Fe$_3$La$_2$Ru$_3$Si$_4$ [P2/m, #10] (ε_[010] = -0.5%, uniaxial) was studied in DFT-PBEsol, where its volume equals 15.3 Å³ per atom. O$_9$Pb$_3$Ti$_2$Zr [Pm, #6] was studied in DFT (LDA), where its volume equals 12.7 Å³ per atom. Within SevenNet-0 (machine-learned potential), GeO$_8$Si$_2$Sn [P-4m2, #115] is found to have a volume of 20.9 Å³ per atom. N$_2$ScY [P3m1, #156] was studied in DFT-PBEsol, where its volume equals 15.1 Å³ per atom. Ge$_5$N$_8$Si [Pm, #6] was studied in DFT-r2SCAN, where its volume equals 12.0 Å³ per atom. Within DFT-PBE, SiC [P63mc] (started as P63mc (form 1)) is found to have a volume of 10.5 Å³ per atom. Experiment gives SiC (R3m) a volume of 10.36 Å³/atom (diffraction). Within PET-MAD-S 1.6 (machine-learned potential), CdMg$_2$O$_4$Zn [P4/mmm, #123] (12 GPa) is found to have a volume of 9.9 Å³ per atom. Within PBE+D3(BJ), β-In$_2$Se$_3$ is found to have a volume of 24.9 Å³ per atom. In experiments on In2Se3 (R-3m), the volume is 27.85 Å³/atom (diffraction).